Calculated properties

Crystal  Symmetry  System  Theory  Formation enthalpy [eV per atom]  experiment
iron sesquioxide  Pna21, #33  -  HSE06  -1.73  formation enthalpy -797.9 kJ/mol (acid solution calorimetry)
CsNa2NiO3 (cesium sodium nickel oxide)  Pmmn, #59  -  r2SCAN  -1.33  -
Mn6Pt9Ga4 intermetallic  P4/mmm, #123  -  r2SCAN  -0.68  -
NaTiVO5  Pmn21  -  r2SCAN+rVV10  -2.78  -
Rb2TlAlF6 (rubidium thallium aluminum fluoride)  F-43m, #216  -  HSE06  -3.03  -
VCrGaLiO7  P1, #1  -  r2SCAN+U  -2.12  -
B3Se2S3I  Pnma, #62  NM calculation  r2SCAN+rVV10  -0.29  -
delafossite CuCoO2  R-3m  -  PBEsol  -0.93  -
Ti2V4H13 (titanium vanadium hydride)  Amm2, #38  -  r2SCAN  -0.31  -
Ti2NbRu  P4/nmm  -  r2SCAN  -0.39  -
YThFe4Ge4 (yttrium thorium iron germanide)  P4/mmm, #123  -  r2SCAN  -0.45  -
Au2MnAl  Fm-3m  -  r2SCAN  -0.37  -